Within r2SCAN, Al$_4$CuTi [I4/mmm] is found to have a DOS near E$_F$ (about ±0.4 eV) of 0.737 states/eV per atom.
Within r2SCAN, a neutral Ca vacancy (VCa) (site 2 of 2) in AgRuCa$_2$O$_6$ [R3] (40-atom supercell) is found to have a net magnetic moment of the simulation cell (spin only) of 2 Bohr magnetons.
Mo substituting for Cr in V2CrS6 [P-1] (1 in 4) was studied in rVV10, where its DOS near E$_F$ (about ±0.4 eV) equals 0.488 states/eV per atom, its spin polarization around the Fermi energy equals -12.45 %, its net magnetic moment of the simulation cell (spin only) equals 5.388 Bohr magnetons and its largest on-site spin moment equals 2.123 Bohr magnetons.
Within r2SCAN, a sheet of PtSe2 is found to have a theoretical largest spacing between adjacent energy levels near the Fermi level of 1.602 eV and a theoretical E$_{gap}$ (HOMO-LUMO) of 1.602 eV.
A neutral Au vacancy (next to 2 Au and 10 Cu) in Au5Cu7 [C2/m] (36-atom cell, Au-rich) was studied in BEEF-vdW (remark: doubtful: it includes the strain energy of another functional's geometry), where its formation energy E$_f$ equals 0.5 eV.
A (100) slab of BiMgS$_2$Br [C2/m] (12.6 Å thick film) was studied in vdW-DF-C09 (remark: doubtful: it includes the strain energy of another functional's geometry), where its surface energy equals 0.6 J/m².
The (10-10) surface of Sc3FeIn3Ge2 [P-62m] (18.3 Å film) was studied in HSE06, where its theoretical energy band gap equals 0.0 eV.
A neutral native Al interstitial (Al$_{\mathrm{i}}$) in AlIn$_2$Sb$_3$ [Pmmn] (vs. pure elements, 24 atoms/cell) was studied in HSE06 (remark: doubtful: it includes the strain energy of another functional's geometry), where its formation energy E$_f$ equals 1.2 eV.
Within optB88-vdW, Zr2TiS4Se2 [Cm] is found to have a hole effective mass (harmonic mean over directions) of 0.334 m_0.
Li$_2$TeCl$_6$ [P$\bar{3}$1m] was studied in vdW-DF3-opt1 (remark: doubtful: it includes the strain energy of another functional's geometry), where its formation enthalpy equals -1.3 eV atom⁻¹.
Mo$_3$Ta$_4$ [C2/m] was studied in SCAN+rVV10 (remark: doubtful: it includes the strain energy of another functional's geometry), where its formation enthalpy equals -0.2 eV atom⁻¹.
Bi substituting for Sb in LaNiSb [P63/mmc] (1 in 8) was studied in rev-vdW-DF2, where its DOS near E$_F$ (about ±0.4 eV) equals 0.631 states/eV per atom.
Within HSE06, Ta$_2$HfSi$_2$ [P4/mbm] is found to have a DOS near E$_F$ (about ±0.4 eV) of 0.200 states/eV per atom.
A neutral Al vacancy (VAl) in Al$_2$CoTa [P4/mmm] (vs. pure elements, 32 atoms/cell) was studied in optB88-vdW (remark: doubtful: it includes the strain energy of another functional's geometry), where its formation energy E$_f$ equals 2.9 eV.
Within r²SCAN+SOC, a neutral W vacancy (VW) (4-fold site) in W$_4$C$_3$ [I4/mmm] (supercell size: 35 atoms, chemical potential limit: C-rich) is found to have a formation energy E$_f$ of 1.1 eV.
Ga substituting for Pb in PbB4O7 [Pmn21] (1 in 4) was studied in N12 (remark: doubtful: it includes the strain energy of another functional's geometry), where its substitutional energy equals 1.7 eV.
The (100) surface of CaHOF [Pmn21] (10.6 Å film) was studied in HISS, where its valence band maximum below the vacuum level equals 7.7 eV.
Li substituting for Zn (6-fold site) in Zr3Zn3N [Fd-3m] (1 in 12) was studied in r2SCAN, where its DOS near E$_F$ (about ±0.4 eV) equals 0.651 states/eV per atom.
Within PBEsol, YZrPSe [R3m] is found to have a cell volume per atom of 21 Å3/atom.
A neutral Pd vacancy in Zr2PdSi2 [Immm] (35-atom cell, from the pure elements) was studied in PET-MAD-S 1.6 (machine-learned potential), where its formation energy E$_f$ equals 2.5 eV.
Sn at the Se position (SnSe) in stannite ZnCu$_2$GeSe$_4$ [I$\bar{4}$2m] (1-in-16 replacement) was studied in PBEsol, where its substitutional energy equals 1.7 eV.
Within PBEsol, Ta at the W position (TaW) (site 5 of 5) in CuIr$_5$MoW$_5$ [Pm] (1-in-10 replacement) is found to have a substitutional energy of -0.5 eV.
Within PBEsol, a (100) slab of Rh$_4$LaGe$_2$ [P4$_2$/mnm] (11.6 Å thick film) is found to have a theoretical energy band gap of 0.0 eV.
A neutral S vacancy in rock-salt LaS [Fm-3m] (32-atom cell) was studied in r2SCAN, where its mean outward NN displacement Δr around the defect equals 0.036 angstrom and its max. displacement of host atoms equals 0.036 angstrom.
Within HSE06, a (010) slab of RuSb [Pnma] (7.6 Å thick film) (remark: doubtful: it includes the strain energy of another functional's geometry) is found to have a surface energy of 1.8 J/m².
Au substituting for Ag in LaAg3Al2 [P6/mmm] (5.56% Au) was studied in r2SCAN, where its cell parameter a equals 5.754 angstrom, its unit cell dimension c equals 4.241 angstrom, its mean dopant–neighbour distance over the 8 closest atoms equals 2.775 angstrom and its ΔV$_{atom}$/V$_{atom}$ equals -0.053 %.
Within r2SCAN, a (101) slab of Cu$_5$Rh [P4/mmm] (10.0 Å thick film) is found to have an E$_{vac}$ − E$_F$ of 4.6 eV.
In experiments on SnZr3 (Pm-3n), the volume is 22.31 Å³/atom (diffraction). SnZr$_3$ [Pm$\bar{3}$m] was studied in rMS-RPBEl, where its cell volume per atom equals 22 Å3/atom.
Within r2SCAN, Ni at the Fe position (NiFe) (site 1 of 2) in Fe$_3$O$_4$ [Amm2] (1-in-18 replacement) is found to have a DOS near E$_F$ (about ±0.4 eV) of 0.254 states/eV per atom, a spin polarization around the Fermi energy of -1.41 %, a net magnetic moment of the simulation cell (spin only) of 2 Bohr magnetons and a largest on-site spin moment of 3.909 Bohr magnetons.
A (100) slab of CuAgTeO [P4/nmm] (11.3 Å thick film) was studied in OFR2 (remark: doubtful: it includes the strain energy of another functional's geometry), where its surface energy equals 0.1 J/m².
Within LDA, an isolated sheet of AlSe [P6$_3$mc] (2L) is found to have an electron affinity of 4.2 eV.
A neutral B vacancy (VB) in RePuB$_2$ [Pnma] (vs. pure elements, 32 atoms/cell) was studied in PBEsol, where its formation energy E$_f$ equals 2.0 eV.